HSE06 gives sellaite (F2Mg) (+1.6% [110] uniaxial strain, lateral dimensions fixed) a calculated smallest direct gap of 9.054 eV. As measured, unstrained F2Mg (P42/mnm) has an optical gap of 11.8 eV (single crystal, approximate one-photon absorption edge).

TPSS gives B2InN3 (space group Cmcm) a calculated smallest direct gap of 0.772 eV.

PBE0@PBE gives BrCsF6 (space group R-3) a calculated smallest direct gap of 6.098 eV.

PBE gives rock-salt BaTe a calculated smallest direct gap of 1.907 eV.

PBEsol predicts that Mo4SSe7 (space group P3m1) (-1.6% biaxial strain in the (0001) plane) has a calculated smallest direct gap of 1.188 eV.

PBEsol gives O2Si (space group Ima2) (at a pressure of 4 GPa) a calculated smallest direct gap of 6.080 eV. In experiments on O2Si (P42/mnm) at ambient pressure, the optical gap is 8.75 eV (single crystal, 290 K, optical absorption threshold).

LDA predicts that Al3As3InP (space group Pm) (-2.4% axial strain in the [001] direction) has a calculated smallest direct gap of 1.171 eV.

r2SCAN predicts that MgZnO2 (space group P3m1) (+1.5% biaxial strain in the (0001) plane) has a calculated smallest direct gap of 2.407 eV. When MgZnO2 (alloy, P63mc) is measured, the band gap is 4.5 eV (film).

HSE06 predicts that BiSSbTe2 (space group R3m) has a calculated smallest direct gap of 0.379 eV.

LDA gives As2B5P2Sb (space group Imm2) a calculated smallest direct gap of 0.470 eV.

HSE06@PBE gives ITl (space group F-43m) a calculated smallest direct gap of 3.480 eV. Experiment gives ITl (Cmcm) a band gap of 2.8 eV.

GW (G0W0 from LDA) predicts that OsP2 (space group Pnnm) (on the lattice of OsAs2) has a calculated smallest direct gap of 0.788 eV.

HSE06@PBE gives W2MoO9 (space group Cmmm) (-2% uniaxial strain along [010]) a calculated smallest direct gap of 2.612 eV.

HSE06@PBE gives GeN8Si5 (space group Cc) (strained +4.5% in shear between [001] and [010]) a calculated smallest direct gap of 5.667 eV.

HSE06@PBE gives CsLaNb2O7 (space group P4/mmm) a calculated smallest direct gap of 3.777 eV.

PBEsol predicts that Bi2Al4O9 (space group Pbam) has a calculated smallest direct gap of 2.680 eV.